DFT results

Q: What does PET-OMAD-S (machine-learned potential) give for orthorhombic Ag₃Al₅ (Fmm2) (remark: without LO-TO splitting)?
A: The highest Γ-point phonon frequency is 304 cm-1.

Task: estimate the PET-MAD-S 1.6 (machine-learned potential) result for tetragonal Sr₃AsIBr₂ (P4/mmm) (remark: without LO-TO splitting).
Answer: highest Γ-point phonon frequency 160 cm-1

Task: estimate the rVV10 result for trigonal TiSn₂Se₆ (P-31m) (cell parameters taken from TiSn₂S₆) (remark: without LO-TO splitting).
Answer: highest Γ-point phonon frequency 270 cm-1

Task: estimate the PBEsol result for ScGaAlN3 (P3m1) (+0.5% uniaxial strain along [1-100]) (remark: without LO-TO splitting).
Answer: highest Γ-point phonon frequency 699 cm-1

Q: What does HSE06 give for Ga4Bi2AsSb (P3m1) (remark: without LO-TO splitting)?
A: The highest Γ-point phonon frequency is 244 cm-1.

Task: estimate the r2SCAN result for tetragonal ScPt₂Zn (I4/mmm) (-1.5% [100] uniaxial strain) (remark: without LO-TO splitting).
Answer: highest Γ-point phonon frequency 272 cm-1

Q: What does r2SCAN give for anti-ThCr2Si2-type Gd₂BiO₂ (+0.5% [001] uniaxial strain) (remark: without LO-TO splitting)?
A: The highest Γ-point phonon frequency is 509 cm-1.

Task: estimate the MACE-MPA-0 (machine-learned potential) result for cubic Cs₂PdH₆ (Fm-3m) (remark: without LO-TO splitting).
Answer: highest Γ-point phonon frequency 1980 cm-1

Task: estimate the HSE06 result for tetragonal BaPt₂In₂ (I4/mmm) (at 3 GPa) (remark: without LO-TO splitting).
Answer: highest Γ-point phonon frequency 162 cm-1

Task: estimate the r2SCAN result for beta-gallium sesquioxide (C2/m) (biaxial ε∥ = +2.4%, (100) plane) (remark: without LO-TO splitting).
Answer: highest Γ-point phonon frequency 736 cm-1
Experiment gives unstrained Ga2O3 (beta (monoclinic), C2/m) a highest zone-centre phonon of 766.2 cm⁻¹ (single crystal, Raman spectroscopy).

Q: What does PET-OMAD-S (machine-learned potential) give for monoclinic Ag₂CdSiSe₃Te (Cm) (biaxial ε∥ = -1.5%, (100) plane) (remark: without LO-TO splitting)?
A: The highest Γ-point phonon frequency is 401 cm-1.

Task: estimate the PET-OMAD-S (machine-learned potential) result for tetragonal Sb₄AlNAs₄ (I-4) (-1% [110] uniaxial strain) (remark: doubtful: the cells may differ in a second way, such as a distortion that only some of them made, so their differences needn't come from the stated change; without LO-TO splitting).
Answer: highest Γ-point phonon frequency 380 cm-1

Task: estimate the PET-MAD-S 1.6 (machine-learned potential) result for cubic NbRhCu₄ (F-43m) (remark: without LO-TO splitting).
Answer: highest Γ-point phonon frequency 389 cm-1

Task: estimate the LDA result for cubic carbon (C) (Fd-3m) (-1.2% [111] uniaxial strain) (remark: without LO-TO splitting).
Answer: highest Γ-point phonon frequency 1357 cm-1
In the lab, unstrained C (diamond, Fd-3m) shows a highest zone-centre phonon of 1332 cm⁻¹ (single crystal, Raman).

Q: What does r2SCAN give for trigonal GeSi₂ (P-3m1) (biaxial ε∥ = -3%, (0001) plane) (remark: without LO-TO splitting)?
A: The highest Γ-point phonon frequency is 528 cm-1.

Task: estimate the r2SCAN result for tetragonal Y₂TiMoO₈ (I-4) (remark: without LO-TO splitting).
Answer: highest Γ-point phonon frequency 882 cm-1

Q: What does PET-OMat-S+D3(BJ) (machine-learned potential) give for H5NCl2 (Imm2) (remark: without LO-TO splitting)?
A: The highest Γ-point phonon frequency is 3174 cm-1.

Task: estimate the PET-OMAD-S (machine-learned potential) result for rhombohedral Cd₇S₅Se₂ (R3m) (remark: without LO-TO splitting).
Answer: highest Γ-point phonon frequency 290 cm-1

Q: What does PET-OMAD-S (machine-learned potential) give for trigonal CaZn₂As₂ (P-3m1) (remark: without LO-TO splitting)?
A: The highest Γ-point phonon frequency is 216 cm-1.

Q: What does r²SCAN+D3(BJ)-ATM give for rhombohedral cesium hexafluoroaurate(V) (CsAuF₆) (R-3) (remark: without LO-TO splitting)?
A: The highest Γ-point phonon frequency is 624 cm-1.
When it is measured, the highest zone-centre phonon is 640 cm⁻¹ (powder, infrared absorption).

Task: estimate the MACE-MPA-0 (machine-learned potential) result for rhombohedral Hf₂GaO (R3m) (remark: doubtful: it relaxed to a cell whose proportions differ from the given one's by over 8%; without LO-TO splitting).
Answer: highest Γ-point phonon frequency 320 cm-1

Task: estimate the PBEsol result for cubic Al₄LaY (F-43m) (remark: without LO-TO splitting).
Answer: highest Γ-point phonon frequency 362 cm-1

Q: What does r²SCAN+rVV10 give for trigonal AlSnTe₃ (P-31m) (remark: without LO-TO splitting)?
A: The highest Γ-point phonon frequency is 277 cm-1.

Task: estimate the r2SCAN result for trigonal ordered Mg₀.₅Zn₀.₅S₀.₂₅Se₀.₇₅ (P3m1) (+2% uniaxial deformation along [11-20], cell otherwise fixed) (remark: without LO-TO splitting).
Answer: highest Γ-point phonon frequency 364 cm-1